Calculated properties

Task: estimate the PET-OMat-S (machine-learned potential) result for ScPdGa in P-62m (remark: without LO-TO splitting).
Answer: ω_max(Γ) 232 cm⁻¹

Task: estimate the hybrid DFT (HSE06) result for BaCu₃Si in P4/nmm.
Answer: average volume per atom 20 Å³ per atom

Q: What does rMS-RPBEl give for LiMnC₂O₆ in R3̄?
A: The DOS within ~0.2 eV of EF is 0.535 states/eV per atom, the spin polarization near EF is 100 % and the max. atomic spin moment ms is 3.798 Bohr magnetons.

Task: estimate the DFT-LDA result for alpha-SnO in P4/nmm (uniaxial ε_[110] = +2.4%, ε⊥ = 0).
Answer: calculated energy band gap 0.2 eV
In the lab, unstrained SnO (P4/nmm) shows a band gap of 0.7 eV.

Q: What does hybrid DFT (HSE06) give for Zr₂RuNiBi₂ in I4̄2d?
A: The formation enthalpy is -0.6 eV per atom.

Task: estimate the HSE06+D3(BJ) result for C₂N₂O₆S₂ in C2/c (pressure: 3 GPa).
Answer: calculated minimum vertical band gap 5.333 eV

Task: estimate the DFT (PBEsol) result for CoSeS in Pmn2₁ (ferromagnetic (110) planes stacked antiferromagnetically).
Answer: calculated energy band gap 0.0 eV

Q: What does DFT (r2SCAN) give for MgLa₂SiO₆ in R3̄ (-3.6% (0001) biaxial strain, out-of-plane dimension fixed)?
A: The total energy per atom referenced to zero strain is 44.27 meV per atom and the avg. in-plane stress (+ = tension) is -19.03 GPa.

Task: estimate the r2SCAN+D4 result for C2H6Hg2O6Se2 in C2/c (at 6 GPa).
Answer: hole effective mass (harmonic mean over directions) 1.716 m_0

Q: What does DFT (r2SCAN) give for CoCu₄Ag₄ in I4/mmm (remark: not the ground state)?
A: The DOS within ~0.2 eV of EF is 0.297 states/eV per atom, the spin polarization near EF is -14.39 % and the max. atomic spin moment ms is 1.988 Bohr magnetons.

Task: estimate the OFR2 result for TiIr in P4/mmm.
Answer: average volume per atom 15 Å³ per atom
In the lab, it shows a volume of 15.21 Å³/atom (diffraction).

Task: estimate the PET-MAD-S 1.6+D3(BJ) (machine-learned potential) result for ScGaCl6 in C2.
Answer: lowest Γ-point phonon frequency excluding acoustic modes (imaginary reported as negative) 90.09 cm⁻¹

Q: What does DFT (r2SCAN) give for Cd₂SnS₂Te in P3m1?
A: The formation enthalpy is -0.5 eV per atom.

Task: estimate the DFT (PBEsol) result for Y2BiO2 in I4/mmm.
Answer: formation enthalpy -2.8 eV per atom

Task: estimate the DFT-LDA result for SrCaCu₄O₄ in I4̄m2.
Answer: hole effective mass (harmonic mean over directions) 0.673 m_0

Task: estimate the DFT (r2SCAN) result for La₃CoInS₇ in P6₃ (ferromagnetic (0001) planes stacked antiferromagnetically).
Answer: max. atomic spin moment ms 1.851 Bohr magnetons